Formula; Space group; Case; Theory; Remark; Result; expt.
ScAlN2; Cm; -; LAK; -; volume 10 Å³ per atom; -
alpha-magnesium pyrovanadate; -; -; r2SCANh; -; volume 12 Å³ per atom; volume = 11.74 Å³/atom (diffraction)
MgAgAlTe3; Cm; -; evGW0@PBEsol; -; calculated smallest direct gap 1.850 eV; -
Cu2HgSnS3Te; Cm; -; r2SCAN meta-GGA; doubtful: the average over energy may be far from the value at the Fermi level itself, and can even change the other way; density of states within about 0.2 eV of the Fermi level 0.036 states/eV per atom; -
NbSi7C8; P3m1; -; OFR2; -; "reflectance at 589 nm 28.80 %; refractive index at 589 nm 3.292; extinction coefficient at 589 nm 0.265; refractive index at 193 nm 3.639; extinction coefficient at 193 nm 1.799"; -
Ba2AlSbO6; Fm-3m; -; GGA-PBEsol; -; "density 6.873 g/cm³; mean distance to the nearest neighbour 2.136 Å; lattice constant a 7.947 Å; mean distance from the Ba site to its 12 nearest neighbours 2.810 Å"; -
TaNb2Si6; C222; -; r2SCAN+rVV10; -; density of states within about 0.4 eV of the Fermi level 0.295 states/eV per atom; -
SrPtGa6; P4/mmm; -; GGA-PBEsol; -; volume 19 Å³ per atom; -
AgCu3In3; I4mm; -; MACE-MPA-0 (machine-learned potential); -; "elastic constant C11 79.25 GPa; elastic constant C12 68.93 GPa; elastic constant C13 58.40 GPa; elastic constant C33 71.43 GPa; elastic constant C44 -20.50 GPa"; -
Cu2HgSnSeTe3; Cm; -; HSE06 hybrid DFT; doubtful: it includes the strain energy of another functional's geometry; formation energy -0.3 eV per atom; -
La2Cu4GeSb3; P-4m2; -; DFT-LDA; doubtful: it includes the strain energy of another functional's geometry; formation energy -0.5 eV per atom; -
La2Pd2Tl; P4/mbm; pressurized to 1.5 GPa; r2SCAN meta-GGA; doubtful; density of states within about 0.2 eV of the Fermi level 0.505 states/eV per atom; -
Mg2HgZn2Te5; R3m; -; MACE-MPA-0 (machine-learned potential); -; "elastic constant C44 12.65 GPa; Poisson's ratio (Hill average) 0.321; longitudinal speed of sound in a polycrystal 3.352 km/s; transverse speed of sound in a polycrystal 1.721 km/s; elastic Debye temperature 178.7 K"; -
YMn2Sn2; I4/mmm; -; GGA-PBEsol; not the ground state; volume 20 Å³ per atom; -
KNa2VO4; I-42m; -; GGA-PBEsol; doubtful: the result may have an error that comes from the set-up or the analysis; mean electron effective mass 2.21 electron masses; -
Mg4Hf4Cu3AgAu4; P-43m; -; HSE06 hybrid DFT; -; calculated band gap 0.0 eV; -
Ta7Ru; I4/mmm; -; GGA-PBEsol; without LO-TO splitting; highest zone-center phonon frequency 191 cm⁻¹; -
alpha-PbO2-type magnesium hydride; -; -; GGA-PBEsol; -; hole mass (harmonic mean over directions) 1.079 m_e; -
ScBiO4; Cmmm; -; DFT-LDA; -; lowest optical phonon at the zone centre (negative if imaginary) 88.98 cm⁻¹; -
MoSn3Se8; P3m1; on the lattice of MoSn3S8; HSE06 hybrid DFT; doubtful; density of states within about 0.4 eV of the Fermi level 0.124 states/eV per atom; -
Zr4Cu; C2/m; -; GGA-PBEsol; -; formation energy 0.0 eV per atom; -
Cu6Pb; R-3m; -; AM05; -; density of states within about 0.2 eV of the Fermi level 0.305 states/eV per atom; -
CrAl4; I4/m; -; HSE06 hybrid DFT; without LO-TO splitting; highest zone-center phonon frequency 413 cm⁻¹; -
Hf2MnNi3; R-3m; two-up, two-down spin sequence; SCAN+rVV10; -; net magnetic moment 0.0 μB per atom; -
Ag2MgGeSe3Te; Cm; -; r2SCAN meta-GGA; -; "density 5.159 g/cm³; mean distance to the nearest neighbour 2.504 Å; lattice constant a 8.492 Å; lattice constant b 8.332 Å; lattice constant c 7.449 Å; β of the conventional cell 124.2 °"; -
Ca4PbSeI2; P2/m; -; r2SCAN meta-GGA; -; "density 4.326 g/cm³; mean distance to the nearest neighbour 3.118 Å; lattice constant a 7.781 Å; lattice constant b 4.566 Å; lattice constant c 8.005 Å; β of the conventional cell 109.1 °"; -
PbZn3SSe3; P3m1; using the PbCd3SSe3 cell parameters; GGA-PBEsol; -; mean electron effective mass 0.18 electron masses; -
Sr5Te4Se; C2/m; -; MACE-MPA-0 (machine-learned potential); without LO-TO splitting; highest zone-center phonon frequency 134 cm⁻¹; -
Ti4TaCrSi4; P3m1; -; GGA-PBEsol; -; "density 5.415 g/cm³; mean distance to the nearest neighbour 2.439 Å; lattice constant a 3.294 Å; lattice constant c 17.52 Å; mean distance from the Si site to its 6 nearest neighbours 2.480 Å"; -
C2H6Se6; P21/c; -; DFT-LDA; -; calculated band gap 0.4 eV; -
Ti2TaMo5; I4/mmm; -; GGA-PBEsol; -; density of states within about 0.4 eV of the Fermi level 1.018 states/eV per atom; -
Mn5Co6Si; Immm; -; GGA-PBEsol; -; volume 11 Å³ per atom; -